Simulation summary

crystal; symmetry; case; method; remark; enthalpy of formation [eV per atom]; experiment
Ti6V2CN3; Cm, No. 8; -; MACE-MPA-0 (machine-learned potential); -; -1.04; -
Sc4N2Se3; C2/m, No. 12; -; DFT-PBEsol; -; -1.80; -
InAl3As3Sb; Cm; -; DFT-PBEsol; -; -0.29; -
NaAcPb2S4; I-4m2, No. 119; -; SevenNet-l3i5 (machine-learned potential); -; -1.18; -
PtIn5; P2_1/m, No. 11; -; BEEF-vdW; doubtful: it includes the strain energy of another functional's geometry; -0.13; -
FeGeOSe; Pca21; sheet, 1 layer; rVV10; not the ground state; -0.53; -
Sc2ZnN; Cmcm; -; PET-OMat-S (machine-learned potential); -; -1.13; -
CdHgZn2Sn4Sb8; C2; -; SOGGA; doubtful: it includes the strain energy of another functional's geometry; 0.07; -
LuLi5; C2/m; -; DFT-PBEsol; -; 0.11; -
ordered Hf2.5Zr0.5Co; Cm, No. 8; -; DFT-r2SCAN; -; -0.15; -
SrRuGe3; P63/mmc; -; PET-OMat-S (machine-learned potential); -; -0.38; -
AuAl; I4/mcm, No. 140; -; DFT-HSE06; doubtful: it includes the strain energy of another functional's geometry; -0.34; AuAl (phase not stated): formation enthalpy = -77.4 kJ/mol (assumed ordered)
Cu8Se; I4/mmm, No. 139; -; DFT-PBEsol; -; 0.04; -
PdZn5; P-62m; -; DFT-HSE06; doubtful: it includes the strain energy of another functional's geometry; -0.29; -
cubic zirconium vanadate; Pa-3, No. 205; -; DFT-r2SCAN; -; -2.89; -
Mo3S3SeTe2; Cm, No. 8; -; rVV10; -; -0.62; -
half-Heusler TiNiSb; -; -; DFT-PBEsol; -; -0.54; -
Na3AgAu2C6; C2/m; -; MS-PBEl; -; 0.25; -
Cd2HgO3; Imm2, No. 44; -; SevenNet-0 (machine-learned potential); -; -0.76; -
Sr2PtZn; Amm2; -; DFT-r2SCAN; -; -0.64; -
ordered ScGa2Al0.5In0.5O6; C2, No. 5; -; DFT-r2SCAN; -; -2.64; -
FeCo4Ga5; P4/mmm; -; DFT-HSE06; doubtful: it includes the strain energy of another functional's geometry; 0.00; -
germanium diphosphide; Pa-3, No. 205; -; DFT-r2SCAN; doubtful; 0.08; -
BaPt2P3; P2_1/c, No. 14; -; BEEF-vdW; doubtful: it includes the strain energy of another functional's geometry; -0.89; -
MnFe7Pt3Ni3; P4mm; -; BLYP; doubtful: it includes the strain energy of another functional's geometry; 0.01; -
Ta5W4; I4/mmm, No. 139; -; PET-OMAD-S (machine-learned potential); -; -0.08; -
PtTa2S6; C2/m, No. 12; -; rev-vdW-DF2; -; -1.08; -
Ga6Al4AsN3P6; C2, No. 5; -; PET-OMAD-S (machine-learned potential); -; -0.46; -
Sn2GeTeSe3; Cm; -; DFT-r2SCAN; -; -0.24; -
zirconium ditelluride; R-3m, No. 166; -; HSE06+D3(BJ); doubtful: it includes the strain energy of another functional's geometry; -1.00; ZrTe2 (P-3m1): formation enthalpy = -294.1 kJ/mol (powder, 298.15 K, fluorine combustion calorimetry)
Ti3Co2Al3; P-62m; -; vdW-DF-cx; doubtful: it includes the strain energy of another functional's geometry; -0.49; -
Zr4InC2S; P-6m2, No. 187; -; DFT-r2SCAN; -; -1.24; -